Simulation summary

crystal & symmetry & case & expt. & method & net magnetization [μB per atom] \\
\hline
trigonal LiMn3S4F2 & P-3m1 & -2% [11-20] uniaxial strain & - & r²SCAN & 1.20 \\
rhombohedral Fe5Ni3 & R32 & - & Fe0.625Ni0.375 (alloy): saturation moment per atom = 1.914 μB (2 K, mean moment, mainly fcc) & r²SCAN & 2.09 \\
ThCr2Si2-type LaCo2P2 & - & at 6 gigapascals & LaCo2P2 (tetragonal, I4/mmm) at ambient pressure: saturation moment per atom = 0.156 μB (magnetic measurement) & PBEsol & 0.17 \\
rhombohedral NiCrF6 & R-3 & constrained to the NiMoF6 lattice & - & HSE06 & 0.00 \\
D019 Fe3Sn & - & -0.5% [1-100] uniaxial strain & Fe3Sn (P63/mmc): net moment = 1.7 μB/atom (at 2 K, by SQUID magnetometry, on a single crystal) & HSE06 & 2.16 \\
trigonal HfV2S4Se2 & P-3m1 & constrained to the TiV2S4Se2 lattice & - & rVV10+SOC & 0.20 \\
TlMnF6 & R-3 & - & - & HSE06 & 0.50 \\
cubic NbNi3 & Pm-3m & - & - & optPBE-vdW & 0.16 \\